YNi2In [Pmma] was studied in PBEsol, where its a equals 5.023 Å, its lattice parameter b equals 3.953 Å, its cell parameter along the c axis equals 6.935 Å, its density ρ equals 7.746 g/cm³, its mean nearest-neighbor separation equals 2.540 Å and its avg. distance from Y to its 13 NNs equals 3.050 Å.
HfW2N [P4/nmm] was studied in r²SCAN, where its a equals 3.185 Å, its cell parameter along the c axis equals 10.96 Å, its density ρ equals 16.74 g/cm³, its mean nearest-neighbor separation equals 2.336 Å and its avg. distance from Hf to its 5 NNs equals 2.267 Å.
Within PBEsol, Ni2CuAl3 [Cmmm] is found to have an a of 4.082 Å, a lattice parameter b of 12.27 Å, a cell parameter along the c axis of 2.893 Å, a density ρ of 6.003 g/cm³, a mean nearest-neighbor separation of 2.481 Å and an avg. distance from Ni to its 8 NNs of 2.492 Å.
InVO4 [Cmcm] was studied in r²SCAN, where its a equals 5.756 Å, its lattice parameter b equals 8.519 Å, its cell parameter along the c axis equals 6.661 Å, its density ρ equals 4.672 g/cm³, its mean nearest-neighbor separation equals 1.781 Å and its avg. distance from V to its 4 NNs equals 1.721 Å. In the lab, it shows a = 5.765, b = 8.542, c = 6.592 Å (on the paper's own axes). In the lab, InVO4 (phase not stated) shows a density of 4.61 g/cm³ (crystalline phase).
rutile SnO2 [P42/mnm] was studied in HSE06, where its a equals 4.760 Å, its cell parameter along the c axis equals 3.193 Å, its density ρ equals 6.920 g/cm³, its mean nearest-neighbor separation equals 2.060 Å and its avg. distance from Sn to its 6 NNs equals 2.061 Å. In the lab, it shows a = 4.72, c = 3.16 Å (rutile type) and a density of 7 g/cm³ (tetragonal).
WMoRh2 [P4/mmm] was studied in r²SCAN, where its a equals 2.738 Å, its cell parameter along the c axis equals 7.810 Å, its density ρ equals 13.78 g/cm³, its mean nearest-neighbor separation equals 2.738 Å and its avg. distance from Rh to its 12 NNs equals 2.745 Å.
Within HSE06, MgCdZn2Se4 [Pmm2] is found to have an a of 4.137 Å, a lattice parameter b of 4.139 Å, a cell parameter along the c axis of 11.80 Å, a density ρ of 4.792 g/cm³, a mean nearest-neighbor separation of 2.522 Å and an avg. distance from Zn to its 4 NNs of 2.486 Å.
BaAlSnH [P3m1] was studied in HSE06, where its a equals 4.587 Å, its cell parameter along the c axis equals 5.335 Å, its density ρ equals 4.851 g/cm³, its mean nearest-neighbor separation equals 2.218 Å and its average Al nearest-neighbor distance equals 1.723 Å.
Cu2Al3 [P-3m1] was studied in r²SCAN, where its a equals 4.100 Å, its cell parameter along the c axis equals 4.992 Å, its density ρ equals 4.753 g/cm³, its mean nearest-neighbor separation equals 2.457 Å and its avg. distance from Cu to its 11 NNs equals 2.609 Å. As measured, it has a = 4.106, c = 5.094 Å (powder).
Within r²SCAN, Sc2C [Fd-3m] is found to have an a of 9.481 Å, a density ρ of 3.178 g/cm³, a mean nearest-neighbor separation of 2.294 Å and an avg. distance from C to its 6 NNs of 2.294 Å.
Within r²SCAN, MoPtPd [Imm2] is found to have an a of 2.757 Å, a lattice parameter b of 3.950 Å, a cell parameter along the c axis of 8.262 Å, a density ρ of 14.67 g/cm³, a mean nearest-neighbor separation of 2.728 Å and an avg. distance from Mo to its 12 NNs of 2.765 Å.
Within r²SCAN, HfGe2 [Cmcm] is found to have an a of 3.781 Å, a lattice parameter b of 15.03 Å, a cell parameter along the c axis of 3.743 Å, a density ρ of 10.11 g/cm³, a mean nearest-neighbor separation of 2.665 Å and an avg. distance from Hf to its 10 NNs of 2.871 Å. Experimentally, it has a = 3.815, b = 15.004, c = 3.78 Å (diffraction, on the paper's own axes).
RbKAgP [Ama2] was studied in HSE06, where its a equals 6.110 Å, its lattice parameter b equals 7.840 Å, its cell parameter along the c axis equals 10.15 Å, its density ρ equals 3.600 g/cm³, its mean nearest-neighbor separation equals 2.944 Å and its avg. distance from Ag to its 2 NNs equals 2.451 Å.
Within r2SCAN+D3(BJ), an atomically thin sheet of InSb2Se is found to have an a of 4.055 Å, a mean nearest-neighbor separation of 2.768 Å and a geometric thickness (center to center of the outermost atoms) of 5.259 Å.
TaNbMo2C2 [P3m1] was studied in r²SCAN, where its a equals 3.101 Å, its cell parameter along the c axis equals 9.519 Å, its density ρ equals 10.26 g/cm³, its mean nearest-neighbor separation equals 2.143 Å and its avg. distance from Mo to its 3 NNs equals 2.127 Å.
Within HSE06, Ca2GeSiN4 [I-4] is found to have an a of 5.314 Å, a cell parameter along the c axis of 7.113 Å, a density ρ of 3.918 g/cm³, a mean nearest-neighbor separation of 1.933 Å and an avg. distance from Ca to its 4 NNs of 2.422 Å.